Computed values

rev-vdW-DF2 gives monoclinic Ge4Si in C2/m (remark: doubtful: it includes the strain energy of another functional's geometry) a formation energy per atom of 0.02 eV atom⁻¹.

PBEsol+D3(BJ) gives rhombohedral caesium azide (CsN3) in R-3m a formation energy per atom of -0.30 eV atom⁻¹. When CsN3 (I4/mcm) is measured, the formation enthalpy is -19.66 kJ/mol, or -0.05095 eV/atom (298.15 K, National Bureau of Standards evaluation of thermochemical measurements).

r2SCAN predicts that rhombohedral C2SiZr in R3m has a formation energy per atom of -0.11 eV atom⁻¹.

SCAN gives rhombohedral Ag2CdCl6Ge in R3 (remark: doubtful: it includes the strain energy of another functional's geometry) a formation energy per atom of -0.90 eV atom⁻¹.

PBEsol gives orthorhombic Hf2Ni2Sn in Cmmm a formation energy per atom of -0.57 eV atom⁻¹.

OFR2 gives B4P2AsSb in R3m a formation energy per atom of -0.07 eV atom⁻¹.

mBEEF predicts that cubic Cu2SnZr in Fm-3m has a formation energy per atom of -0.25 eV atom⁻¹.

vdW-DF-cx predicts that monoclinic Cu6In2Rh3Sn in C2/m (remark: doubtful: it includes the strain energy of another functional's geometry) has a formation energy per atom of -0.17 eV atom⁻¹.

r2SCAN+rVV10 gives orthorhombic GaLa2Zn in Pmm2 a formation energy per atom of -0.49 eV atom⁻¹.

SevenNet-l3i5 (machine-learned potential) gives monoclinic Li2S2SeSi in Cc a formation energy per atom of -1.00 eV atom⁻¹.

OFR2 gives hexagonal Al3Nb2Ni in P63/mmc a formation energy per atom of -0.55 eV atom⁻¹.

PBEsol predicts that rhombohedral Ca4SeTe3 in R3m has a formation energy per atom of -1.43 eV atom⁻¹.

LDA predicts that LiCaCoH6 in F-43m has a formation energy per atom of -0.60 eV atom⁻¹.

PBEsol+D4 gives tetragonal CdNa2Se4Si in I-42m a formation energy per atom of -0.74 eV atom⁻¹.

PET-OMat-S (machine-learned potential) gives rhombohedral Al9Ca2La in R-3m a formation energy per atom of -0.33 eV atom⁻¹.

HSE06 predicts that rhombohedral LaSbTeY in R3m has a formation energy per atom of -1.62 eV atom⁻¹.

HSE06 predicts that orthorhombic Hf3NbPd8 in Immm has a formation energy per atom of -0.87 eV atom⁻¹.

PET-OMat-S+D3(BJ) (machine-learned potential) gives CdGaAlSeS2Te in P1 a formation energy per atom of -0.70 eV atom⁻¹.

LDA gives rhombohedral Ca2NiRh3 in R-3m (remark: doubtful: it includes the strain energy of another functional's geometry) a formation energy per atom of -0.38 eV atom⁻¹.

vdW-DF3-opt1 predicts that ZnSc2SnN4 in I-4 has a formation energy per atom of -0.99 eV atom⁻¹.

r2SCAN gives tetragonal AlCdInSe4 in I-4 a formation energy per atom of -0.86 eV atom⁻¹.

PBEsol gives orthorhombic Ag3RuSi4Yb2 in C222 a formation energy per atom of -0.46 eV atom⁻¹.

r2SCAN+rVV10 gives orthorhombic CuSe3SrY in Cmcm a formation energy per atom of -1.82 eV atom⁻¹.

r2SCAN+D3(BJ) predicts that In2SiGeS6 in Cm has a formation energy per atom of -0.65 eV atom⁻¹.